crystal; space group; case; lab value; theory; remark; result
orthorhombic RhRu3; Pmm2, no. 25; -; -; DFT (LDA); doubtful; Fermi-surface average of v_F 4.744 10⁵ m/s
cubic Ba; Im-3m, no. 229; -; -; DFT (PBE); doubtful; Fermi-surface average of v_F 3.445 10⁵ m/s
SbO2Br; P4/mmm; -; -; DFT (r2SCAN); -; Fermi-surface average of v_F 2.304 10⁵ m/s
trigonal WRuC2; P3m1, no. 156; -; -; DFT (PBE); -; Fermi-surface average of v_F 2.958 10⁵ m/s
trigonal InAgSSe; P3m1, no. 156; -; -; DFT (LDA); -; Fermi-surface average of v_F 2.514 10⁵ m/s
rhombohedral GaInNSb; R3m, no. 160; +2% biaxial strain in the (0001) plane, other dimensions held; -; DFT (PBEsol); doubtful; "Fermi-surface average of v_F 4.481 10⁵ m/s; strain energy 7.227 meV per atom"
NaCl-type CdSe; -; -; CdSe (P63mc): shear modulus = 15.29 GPa (polycrystal, 295 K, from pulse-echo speeds of sound), Young's modulus = 42 GPa; DFT (LDA); -; "Fermi-surface average of v_F 4.628 10⁵ m/s; modulus of rigidity (Hill average) 32.53 GPa; Young's modulus E in the Hill approximation 85.79 GPa; elastic tensor component C11 137.6 GPa; elastic tensor component C12 49.45 GPa; elastic tensor component C44 26.50 GPa"
NiAl; P63/mmc; -; -; MS2; doubtful; Fermi-surface average of v_F 5.853 10⁵ m/s
orthorhombic NbTaAsP; Imm2, no. 44; +1.6% biaxial strain in the (001) plane; -; DFT (PBEsol); doubtful; Fermi-surface average of v_F 3.249 10⁵ m/s
monoclinic Al2CuAg; P2/m, no. 10; +2.4% biaxial strain in the (001) plane; -; DFT (r2SCAN); -; "Fermi-surface average of v_F 9.628 10⁵ m/s; strain energy 7.393 meV per atom; mean biaxial stress (tension positive) 3.486 GPa"
B2 MnV; -; -; -; vdW-DF-cx; -; "Fermi-surface average of v_F 5.120 10⁵ m/s; modulus of rigidity (Hill average) 137.9 GPa; Young's modulus E in the Hill approximation 355.1 GPa; elastic tensor component C11 551.9 GPa; elastic tensor component C12 142.5 GPa; elastic tensor component C44 105.3 GPa"
orthorhombic ScLa3; Imm2, no. 44; +2.4% uniaxial strain along [010]; -; BLYP; -; "Fermi-surface average of v_F 1.849 10⁵ m/s; strain energy 2.509 meV per atom; uniaxial tensile stress (negative in compression) 1.047 GPa"
cubic ordered Al0.75In0.25; Pm-3m, no. 221; +1.5% biaxial strain in the (111) plane; -; DFT (LDA); doubtful; "Fermi-surface average of v_F 11.93 10⁵ m/s; strain energy 1.625 meV per atom"
ZrTiSiGe; Pmm2; -; -; DFT (r2SCAN); doubtful; Fermi-surface average of v_F 3.697 10⁵ m/s
cubic AlMg; Pm-3m, no. 221; -; -; SCAN; doubtful; Fermi-surface average of v_F 13.52 10⁵ m/s
NiCu2; I4/mmm; -; -; DFT (PBEsol); -; "Fermi-surface average of v_F 4.895 10⁵ m/s; ħω_p (directional average) 6.337 eV; free-carrier plasma energy in the ab plane 6.479 eV; intraband plasma frequency ω_p (E ∥ c) 6.043 eV; bulk resistivity × MFP, directional mean 6.736 10⁻¹⁶ Ω m²; basal-plane ρλ 6.127 10⁻¹⁶ Ω m²"